hybrid DFT (HSE06) gives Mg₄VO₅ [No. 87] (ferromagnetic alignment) a computed band gap of 2.68 eV.

TASK gives In5BAs6 [Pm] (+2% biaxial strain in the (001) plane) a median energy of the optical transitions of 3.900 eV.

PET-OMAD-S (machine-learned potential) gives Sn₆Pb₂TeSe₇ [No. 139] (remark: without LO-TO splitting) a top optical phonon of 133 cm⁻¹.

PET-OMat-S (machine-learned potential) gives CuNi2InSb [P3m1] a lowest optical phonon at the zone centre (negative if imaginary) of 88.56 cm⁻¹.

DFT-PBEsol gives Ta₃Sn [No. 223] (uniaxially strained by +2% along [111]) a volume of 18.3 Å³ per atom. When unstrained Ta3Sn (Pm-3n) is measured, the volume is 18.36 Å³/atom (diffraction).

SCAN+rVV10 gives NaBrF₂ [No. 166] (at 5 GPa) a volume of 15.5 Å³ per atom.

hybrid DFT (HSE06) gives Cu2NiO2 [C2/c] (spins up-up-down-down) (remark: doubtful: the k-mesh, or the interpolation on it, may be too coarse) an energy relative to the parallel start of 6.600 meV per Ni atom.

DFT-PBEsol predicts that RbLi₂BiCl₆ [No. 148] (remark: without LO-TO splitting) has a top optical phonon of 299 cm⁻¹.

PET-MAD-S 1.6 (machine-learned potential) predicts that B₇N₅P₂ [No. 119] has a bulk modulus of 266 GPa.

DFT-PBEsol gives Ba₄Au₂SbP [No. 10] a volume of 36.3 Å³ per atom.

PET-OMAD-S (machine-learned potential) gives NbPt₅Cu₂ [No. 139] (remark: without LO-TO splitting) a top optical phonon of 215 cm⁻¹.

hybrid DFT (HSE06) gives Cr₃As₂O₈ [No. 2] (remark: not the ground state) a volume of 13.2 Å³ per atom.

DFT (r2SCAN) gives Pb2CdSn2S5 [R-3m] (remark: doubtful) a mean electron mass of 0.30 electron masses.

hybrid DFT (HSE06) predicts that In₂SbAs [No. 187] (at 3 GPa) has a density of states within about 0.4 eV of the Fermi level of 0.327 states/eV per atom.

hybrid DFT (HSE06) predicts that Ag₂CaCl₄ [No. 12] (in the unit cell of Ag₂CaBr₄) has a computed smallest direct gap of 3.782 eV.

DFT (r2SCAN) gives CuAlS₂ (copper aluminum disulfide) [No. 84] a mean electron mass of 0.58 electron masses. When CuAlS2 (I-42d) is measured, the electron mass is 0.12 m_e (single crystal, exciton reflectivity analysis).